Simulation summary

Task: estimate the GGA-PBEsol result for FeSeS (No. 31) (biaxial ε_∥ = +1.2%, (100) plane).
Answer: a-axis lattice constant 3.431 angstrom, b 4.619 angstrom, unit-cell parameter c 5.595 angstrom, crystal density 6.249 g cm⁻³, average nearest-neighbour interatomic distance 2.273 angstrom and shortest S nearest-neighbour distance 2.244 angstrom

Task: estimate the r²SCAN result for GeCSi6 (R3) (-3% biaxial strain in the (0001) plane).
Answer: a-axis lattice constant 8.650 angstrom, unit-cell parameter c 5.742 angstrom, crystal density 3.390 g cm⁻³, average nearest-neighbour interatomic distance 2.101 angstrom, shortest C nearest-neighbour distance 1.972 angstrom and maximum distance from C to its first-shell neighbors 2.075 angstrom

Q: What does GGA-PBE give for GaAl2As3 (No. 156) (at the lattice parameters of GaAl2P3)?
A: The bulk modulus B_0 is 109 GPa.

Q: What does r²SCAN give for trinickel aluminide (No. 225) (remark: doubtful)?
A: The density of states N(E) averaged over approximately E_F ± 0.2 eV is 0.715 states/eV per atom.

Task: estimate the r²SCAN+D3(BJ) result for AlB2N2P (P-6m2) (at 2 GPa) (remark: doubtful: the gap is so narrow that the bands may be crossed or inverted).
Answer: calculated bandgap 0.11 eV

Task: estimate the GGA-PBEsol result for ZnHfO3 (No. 161).
Answer: crystal density 8.492 g cm⁻³, average nearest-neighbour interatomic distance 2.003 angstrom, a-axis lattice constant 5.264 angstrom, unit-cell parameter c 14.27 angstrom and average Hf-site bond length (6 nearest neighbors) 2.079 angstrom

Q: What does GGA-PBE give for Sr2RuSnO6 (No. 87)?
A: The ΔH_f is -1.96 eV atom⁻¹.

Task: estimate the GGA-PBEsol result for copper cobalt tin selenide (No. 5) (biaxially strained by +3% in the (001) plane, cell otherwise fixed).
Answer: net magnetic moment μ 0.00 Bohr magnetons per atom

Q: What does PET-OMAD-S (machine-learned potential) give for Al3PAs2 (P3m1)?
A: The cell volume per atom is 22.0 A^3/atom.

In experiments on SnTiO3 (R-3), the band gap is 1.82 eV (powder, diffuse reflectance).
Q: What does mBJ give for cubic SnTiO3 (Pm-3m)?
A: The calculated bandgap is 1.44 eV.

Q: What does SevenNet-0 (machine-learned potential) give for RuCo2NiSi8 (No. 12) (biaxial ε_∥ = +0.5%, (010) plane)?
A: The E_strain is 0.141 meV per atom and the avg. in-plane stress (+ = tension) is 0.302 GPa.

As measured, BeTe (zincblende, F-43m) has a band gap of 2.7 eV.
Task: estimate the GW (G0W0 from PBE) result for wurtzite beryllium telluride (No. 186).
Answer: calculated bandgap 3.06 eV

Task: estimate the PBE+U result for NaCrVO5 (No. 31).
Answer: ΔH_f -2.13 eV atom⁻¹

As measured, ZnSe0.5Te0.5 (alloy, F-43m) has a band gap of 2.3 eV.
Task: estimate the HSE06@PBE result for ordered ZnSe0.5Te0.5 (No. 156).
Answer: calculated lowest direct band-gap energy E_dir 1.214 eV

Q: What does SevenNet-l3i5 (machine-learned potential) give for zinc silicon nitride (No. 156)?
A: The bulk modulus B_0 is 180 GPa.

Q: What does rev-vdW-DF2 give for Ti3SSe5 (No. 156)?
A: The ΔH_f is -1.21 eV atom⁻¹.

In experiments on unstrained CrSb2 (orthorhombic marcasite, Pnnm), the ordered moment is 1.9 μB (for Cr, neutron diffraction).
Q: What does r²SCAN give for CrSb2 (Fdd2) (-3% biaxial strain in the (010) plane)?
A: The density of states N(E) averaged over approximately E_F ± 0.4 eV is 0.249 states/eV per atom and the largest local magnetic moment (spin contribution) is 3.008 μB.

Task: estimate the GGA-PBEsol result for PdIn2Sn2 (No. 107).
Answer: cell volume per atom 22.7 A^3/atom

Task: estimate the GGA-PBE result for NiPt (Pm-3m).
Answer: density of states N(E) averaged over approximately E_F ± 0.2 eV 1.676 states/eV per atom and average Fermi velocity 3.225 10⁵ m/s

Q: What does DFT-LDA give for GaAlNSb (No. 25)?
A: The density of states N(E) averaged over approximately E_F ± 0.2 eV is 0.309 states/eV per atom and the average Fermi velocity is 7.308 10⁵ m/s.

Task: estimate the LAK result for TiPtSiGe (Pmc21).
Answer: density of states N(E) averaged over approximately E_F ± 0.2 eV 0.489 states/eV per atom

In experiments on unstrained WSe2 (P63/mmc), the bulk modulus is 72 GPa.
Q: What does r²SCAN+rVV10 give for tungsten(IV) selenide (No. 194) (at the lattice parameters of WS2)?
A: The bulk modulus B_0 is 112 GPa.

Task: estimate the GGA-PBEsol result for ordered Na0.75Li0.25FeS2 (No. 1) (remark: doubtful: it includes the strain energy of another functional's geometry).
Answer: ΔH_f -0.67 eV atom⁻¹

Task: estimate the GGA-PBEsol result for HfCrN2 (No. 156).
Answer: crystal density 8.721 g cm⁻³, average nearest-neighbour interatomic distance 1.980 angstrom, a-axis lattice constant 3.322 angstrom, unit-cell parameter c 5.150 angstrom and average Cr-site bond length (4 nearest neighbors) 1.950 angstrom

Q: What does PET-MAD-S 1.6 (machine-learned potential) give for RbMgInP2 (No. 115)?
A: The C44 is 3.76 GPa.

In the lab, ZnS (F-43m) shows a band gap of 3.7 eV (295 K, optical transmission).
Task: estimate the rev-vdW-DF2 result for zinc blende ZnS (No. 216).
Answer: calculated bandgap 1.97 eV

Task: estimate the GGA-PBE result for MgCu3S3Se (No. 6).
Answer: ΔH_f -0.41 eV atom⁻¹

Task: estimate the HSEsol result for Mo2SSe3 (P-6m2).
Answer: calculated lowest direct band-gap energy E_dir 1.305 eV

Experiment gives ScAlO3 (perovskite, Pnma) a shear modulus of 140 GPa (isotropic aggregate).
Task: estimate the DFT-LDA result for scandium orthoaluminate (No. 194).
Answer: direction-averaged hole mass m_h (harmonic mean) 1.056 mₑ, Hill shear modulus 109.6 GPa, Young's modulus (Voigt–Reuss–Hill average) 282.0 GPa, C11 348.4 GPa and C12 161.8 GPa

Task: estimate the LDA (VWN) result for AuSbSSe (R3m).
Answer: calculated bandgap 0.00 eV

When AlCu (η2, C2/m) is measured, the formation enthalpy is -39.9 kJ/mol.
Q: What does SevenNet-0 (machine-learned potential) give for AlCu (P4/nmm)?
A: The ΔH_f is -0.19 eV atom⁻¹.

Q: What does SevenNet-0 (machine-learned potential) give for WCrGe2Si2 (No. 38) (biaxial ε_∥ = +3%, (001) plane)?
A: The E_strain is 18.89 meV per atom and the avg. in-plane stress (+ = tension) is 7.031 GPa.